DFT results

| Crystal | Space group | System | Functional | Remark | Result | measured |
|---|---|---|---|---|---|---|
| Al2TeSe | - | sheet, -1% biaxial strain in its plane | PBEsol | - | CBM depth below vacuum 3.79 eV | - |
| Li2Pd3SeO8 | R-3m, #166 | - | r²SCAN+rVV10 | - | formation energy per atom -0.88 eV/atom | - |
| CdZnSnO4 | Imma, #74 | - | PBEsol | - | theoretical smallest direct gap 0.440 eV | - |
| TiO2 | P3221 | - | PBE | - | atomic volume 20.2 Å³ per atom | TiO2 (P42/mnm): volume 10.40 Å³/atom (diffraction) |
| LaSi2 | P6/mmm | on the lattice of LaGa2 | PBE | - | average DOS within approximately ±0.2 eV of the Fermi level 0.738 states/eV per atom; ⟨vF⟩ 5.663 10⁵ m/s | - |
| aluminum chloride (AlCl3) | R-3, #148 | at the lattice parameters of FeCl3 | rVV10 | - | CBM effective mass 0.48 m₀ | - |
| cubic perovskite potassium niobate | - | (001) in-plane biaxial strain of +1% | HSE06@PBE | - | theoretical smallest direct gap 4.012 eV | - |
| cubic SnTiO3 | Pm-3m, #221 | at the lattice parameters of PbTiO3 | PBEsol | doubtful | CBM effective mass 0.64 m₀ | - |
| InTe | Fm-3m | -3% uniaxial strain along [001] | PET-OMat-S (machine-learned potential) | without LO-TO splitting | highest optical phonon frequency at Γ 105 cm-1 | - |
| Hf2TiO6 | P-3m1, #164 | - | PBE | - | theoretical bandgap energy 1.87 eV | - |
| t-zirconia | - | under +1.12% shear between [110] and [001] | GLLB-SC | doubtful | mh* (harmonic average over directions) 1.632 m₀ | - |
| cubic germanium monosulfide | Fm-3m, #225 | - | LDA | - | formation energy per atom -0.37 eV/atom | GeS (orthorhombic, Pnma): formation enthalpy -69 kJ/mol, or -0.358 eV/atom |
| MnGeO4 | Cmmm, #65 | (001) in-plane biaxial strain of +2% | PBE | - | mh* (harmonic average over directions) 1.614 m₀; largest atomic spin magnetic moment 2.601 Bohr magnetons; E_strain 7.788 meV atom⁻¹; mean in-plane normal stress in the tension-positive convention 6.616 GPa | - |
| CsKWF6 | F-43m, #216 | - | r²SCAN | - | average DOS within approximately ±0.2 eV of the Fermi level 1.643 states/eV per atom | - |
| ZrVS2Se2 | Pm, #6 | under uniaxial strain of +1% in the [001] direction | LDA | - | net magnetization 0.14 μB per atom | - |
| BeZnO2 | Pmn2_1, #31 | - | HSE06@PBE | - | theoretical bandgap energy 4.08 eV | - |
| BAl5N6 | R32 | - | PBE | - | theoretical smallest direct gap 3.544 eV | - |
| Mg2CrMoO8 | Amm2, #38 | under uniaxial strain of -0.75% in the [100] direction | PBEsol | - | a-axis lattice constant 6.314 Å; length of lattice vector b 5.626 Å; lattice parameter c 8.469 Å; density ρ 3.583 g/cc; average nearest-neighbour interatomic distance 1.754 Å; shortest O–neighbor distance in the first coordination shell 1.616 Å | - |
| MnFeCo3Ni3 | P4mm, #99 | - | MACE-MPA-0 (machine-learned potential) | - | formation energy per atom -0.03 eV/atom | - |
| Mn2GaSi | Pmn2_1, #31 | AFM stacking of FM (100) layers | PBEsol | - | average DOS within approximately ±0.2 eV of the Fermi level 0.753 states/eV per atom; largest atomic spin magnetic moment 2.345 Bohr magnetons | - |
| InGaN2 | R3m, #160 | (0001) in-plane biaxial strain of +2.25% | PBEsol | - | a-axis lattice constant 3.426 Å; lattice parameter c 16.35 Å; density ρ 6.373 g/cc; average nearest-neighbour interatomic distance 2.008 Å; shortest N–neighbor distance in the first coordination shell 1.924 Å; distance from nitrogen to the furthest atom in its first coordination sphere 2.173 Å | - |
| LiHF2 | R-3m | - | GW (G0W0 from PBE) | - | theoretical bandgap energy 12.45 eV | - |
| CeYCo6B4 | P6/mmm, #191 | - | r²SCAN | - | atomic volume 10.8 Å³ per atom | - |
| Na4TeO5 | P-1, #2 | - | PET-OMat-S+D3(BJ) (machine-learned potential) | - | atomic volume 12.2 Å³ per atom | volume 11.88 Å³/atom (diffraction) |